Simulation summary

Task: estimate the GGA-PBEsol result for GaSb (P4/mmm).
Answer: volume 22.9 Å³ per atom

Task: estimate the PET-OMAD-S+D3(BJ) (machine-learned potential) result for TaNb3P4 (Cc) (Cc order with 38% unlike pairs).
Answer: volume 15.0 Å³ per atom

Q: What does r²SCAN give for Tl4Cl7 (R-3m) (at 4 GPa)?
A: The volume is 26.7 Å³ per atom.

Task: estimate the optB88-vdW result for 1T-titanium diselenide.
Answer: volume 22.7 Å³ per atom
When it is measured, the volume is 21.80 Å³/atom (diffraction).

Q: What does LDA give for FeCoNi2 (Cm)?
A: The volume is 10.2 Å³ per atom.

Q: What does PET-OMAD-S (machine-learned potential) give for C54 titanium digermanide (Fddd)?
A: The volume is 15.5 Å³ per atom.
As measured, it has a volume of 15.97 Å³/atom (diffraction).

Task: estimate the GGA-PBE result for Ru2Al9 (P21/c).
Answer: volume 16.5 Å³ per atom

Task: estimate the GFN1-xTB (tight binding) result for NbW2MoS8 (P-6m2) (remark: doubtful: it relaxed to a cell whose proportions differ from the given one's by over 8%).
Answer: volume 17.0 Å³ per atom

Task: estimate the PET-OMat-S (machine-learned potential) result for LaYO3 (P3m1) (at 7.5 GPa).
Answer: volume 14.4 Å³ per atom

Q: What does SevenNet-0 (machine-learned potential) give for SnSiC2 (R3m)?
A: The volume is 13.5 Å³ per atom.

Q: What does PET-MAD-S 1.6 (machine-learned potential) give for LiIn (R-3m)?
A: The volume is 21.0 Å³ per atom.
As measured, LiIn (Fd-3m) has a volume of 19.53 Å³/atom (diffraction).

Q: What does GGA-PBEsol give for ScAlO3 (Cm)?
A: The volume is 11.1 Å³ per atom.
Experimentally, ScAlO3 (Pnma) has a volume of 9.30 Å³/atom (293 K, diffraction).

Q: What does PBE+D3 give for Cs2Au2Br5I (Fmm2)?
A: The volume is 36.3 Å³ per atom.

Task: estimate the GGA-PBEsol result for NaPb3 (P4/mmm).
Answer: volume 28.5 Å³ per atom
In experiments on NaPb3 (Pm-3m), the volume is 28.93 Å³/atom (diffraction).

Q: What does SevenNet-0 (machine-learned potential) give for TiWSi (P-62m)?
A: The volume is 15.3 Å³ per atom.

Q: What does GGA-PBEsol give for ε-tantalum nitride (P-62m) (-1.5% biaxial strain in the (0001) plane)?
A: The volume is 11.0 Å³ per atom.
In the lab, unstrained TaN (P-62m) shows a volume of 11.34 Å³/atom (diffraction).

Q: What does GGA-PBEsol give for face-centered cubic tungsten?
A: The volume is 16.0 Å³ per atom.
Experimentally, W (Im-3m) has a volume of 15.85 Å³/atom (298 K, diffraction).

Task: estimate the PET-OMat-S (machine-learned potential) result for Fe2Ni3 (P-3m1) (-3% biaxial strain in the (0001) plane).
Answer: volume 10.3 Å³ per atom

Q: What does GGA-PBEsol give for nickel chromite (Fd-3m) (+1.5% biaxial strain in the (001) plane)?
A: The volume is 10.0 Å³ per atom.
Experiment gives unstrained NiCr2O4 (Fd-3m) a volume of 10.24 Å³/atom (302 K, diffraction).

Q: What does GGA-PBE give for TiTaO4 (P-4m2)?
A: The volume is 10.5 Å³ per atom.

Q: What does PET-OMat-S (machine-learned potential) give for Ge3Si3N8 (Pm)?
A: The volume is 11.6 Å³ per atom.

Q: What does GGA-PBE give for HfW2Mo3C6 (P3m1)?
A: The volume is 10.8 Å³ per atom.

Task: estimate the MACE-MPA-0 (machine-learned potential) result for ScInSi2O7 (C2) (+3% uniaxial strain along [010]).
Answer: volume 12.3 Å³ per atom

Task: estimate the rigid-ion Morse (force field) result for GeSi2O6 (C2) (+1.2% uniaxial strain along [001]).
Answer: volume 13.9 Å³ per atom

Q: What does GFN1-xTB (tight binding) give for TiMoSe4 (P-6m2) (-1.5% uniaxial strain along [0001]) (remark: doubtful: it relaxed to a cell whose proportions differ from the given one's by over 8%)?
A: The volume is 19.6 Å³ per atom.

Q: What does GGA-PBEsol give for GeSi3O8 (Pmmm)?
A: The volume is 8.2 Å³ per atom.

Task: estimate the r²SCAN result for LiBiHf2O6 (Fm-3m).
Answer: volume 13.4 Å³ per atom

Task: estimate the LDA result for In6AlSb7 (I-4m2).
Answer: volume 33.0 Å³ per atom

Task: estimate the GGA-PBEsol result for Cd2STe (P3m1).
Answer: volume 29.3 Å³ per atom

Q: What does PBEsol+U give for LuVO3 (Pm-3m)?
A: The volume is 10.5 Å³ per atom.

Task: estimate the LDA result for W4SeTe7 (Pm) (-1.5% biaxial strain in the (001) plane).
Answer: volume 23.7 Å³ per atom

Q: What does WC give for rutile hafnium oxide (-2% uniaxial strain along [100])?
A: The volume is 12.5 Å³ per atom.
In the lab, unstrained HfO2 (P21/c) shows a volume of 11.53 Å³/atom (diffraction).